First-principles data

- BeCuCsS₂ (space group Cmme): DFT (r2SCAN) cell volume per atom 22.5 A^3/atom
- CoZrScSi₂ (space group C2/m): DFT (r2SCAN) cell volume per atom 15.9 A^3/atom
- Ag₂SrP₂ (space group I4/mmm): DFT (r2SCAN) cell volume per atom 20.1 A^3/atom
- CsRb2CaF5 (space group Immm): DFT (r2SCAN) cell volume per atom 21.2 A^3/atom
- LiPbTiF6 (space group Cc): r²SCAN+U cell volume per atom 14.1 A^3/atom
- AlTi₆C₄ (space group Cmcm): DFT (r2SCAN) cell volume per atom 12.1 A^3/atom
- C₃H₈MnN₂O₆ (space group Pna2₁): r²SCAN+U+rVV10 cell volume per atom 9.9 A^3/atom [experiment: volume = 10.25 Å³/atom (200 K, diffraction)]
- RuTiCoO₆ (space group P3̄1c): r²SCAN+U cell volume per atom 10.4 A^3/atom
- Ni₃Hf₄As₈ (space group P4̄m2): DFT (r2SCAN) cell volume per atom 16.7 A^3/atom
- MnFr₃H₆ (space group Fm3̄m): DFT (r2SCAN) cell volume per atom 21.2 A^3/atom
- PdLaGeN (space group P4/nmm): DFT (r2SCAN) cell volume per atom 17.6 A^3/atom
- CuMnFeTe4 (space group P4122): DFT (r2SCAN) cell volume per atom 24.9 A^3/atom
- MnCoPdAl (space group F-43m): DFT (r2SCAN) cell volume per atom 13.2 A^3/atom
- InAg₆Sb (space group Pmm2): DFT (r2SCAN) cell volume per atom 18.9 A^3/atom
- Zn₂AgIr (space group P4/mmm): DFT (r2SCAN) cell volume per atom 14.5 A^3/atom
- AlCu₃Ca₄ (space group Pmm2): DFT (r2SCAN) cell volume per atom 24.9 A^3/atom
- NiAs-type nickel polonide: DFT (r2SCAN) cell volume per atom 20.2 A^3/atom
- Tl4PoSe5 (space group I4/m): r²SCAN+rVV10 cell volume per atom 27.9 A^3/atom
- copper ditelluride (space group P3̄m1): r²SCAN+rVV10 cell volume per atom 23.2 A^3/atom
- Sn₁₃Ba₃ (space group Amm2): DFT (r2SCAN) cell volume per atom 31.9 A^3/atom
- NaSrVF6 (space group P312): r²SCAN+U cell volume per atom 14.9 A^3/atom
- GaPt₉La₂ (space group Cmmm): DFT (r2SCAN) cell volume per atom 18.6 A^3/atom
- Fe₈Sc₃Y (space group R3m): DFT (r2SCAN) cell volume per atom 15.1 A^3/atom
- strontium selenide (space group P6₃/mmc): r²SCAN+rVV10 cell volume per atom 30.8 A^3/atom [experiment: SrSe (Fm-3m): volume = 30.23 Å³/atom (diffraction)]
- Zn₄IrMg (space group P6/mmm): DFT (r2SCAN) cell volume per atom 14.4 A^3/atom
- LiSr3In2 (space group P-3m1): DFT (r2SCAN) cell volume per atom 34.2 A^3/atom
- MnAgAtO₆ (space group P312): DFT (r2SCAN) cell volume per atom 12.8 A^3/atom
- Ra2PmRuO6 (space group Fm-3m): DFT (r2SCAN) cell volume per atom 15.7 A^3/atom
- C₄H₁₀ClNO (space group P1̄): r²SCAN+rVV10 cell volume per atom 8.7 A^3/atom [experiment: volume = 9.23 Å³/atom (diffraction)]
- L10 AuPd: DFT (r2SCAN) cell volume per atom 16.2 A^3/atom
- PtSr₂Si₃ (space group P6/mmm): DFT (r2SCAN) cell volume per atom 23.0 A^3/atom
- Rh₃Sb (space group P6₃/mmc): DFT (r2SCAN) cell volume per atom 15.2 A^3/atom